With SevenNet-0 (machine-learned potential), we obtain for NbBiO4 [Cmc2_1] a volume of 14.6 Å³/atom. Measurements on NbBiO4 (P-1) find a volume of 13.55 Å³/atom (diffraction).
Calculations on AlInLi2SeS3 [P1] (-0.8% biaxial strain parallel to (001)) with BEEF-vdW yield a volume of 22.3 Å³/atom.
With DFT (PBEsol), we obtain for ZnO [P6_3mc] (-1% biaxial strain parallel to (11-20)) a volume of 11.7 Å³/atom.
With optB88-vdW, we obtain for Hg2LiBSe4 [I-4] (-3% biaxial strain parallel to (001)) a volume of 23.4 Å³/atom.
Calculations on ZnIrBa2N [P4/mmm] (uniaxially strained by -1% along [110]) with MACE-MPA-0 (machine-learned potential) yield a volume of 26.7 Å³/atom.
Calculations on Al2Ga2Sr2TeS7 [Cm] with DFT (PBEsol) yield a volume of 23.9 Å³/atom.
Calculations on GaSeF [P2_1/m] with SevenNet-0+D3(BJ) (machine-learned potential) yield a volume of 20.9 Å³/atom.
Calculations on SrBaNCl [R3m] with DFT (PBEsol) yield a volume of 24.5 Å³/atom.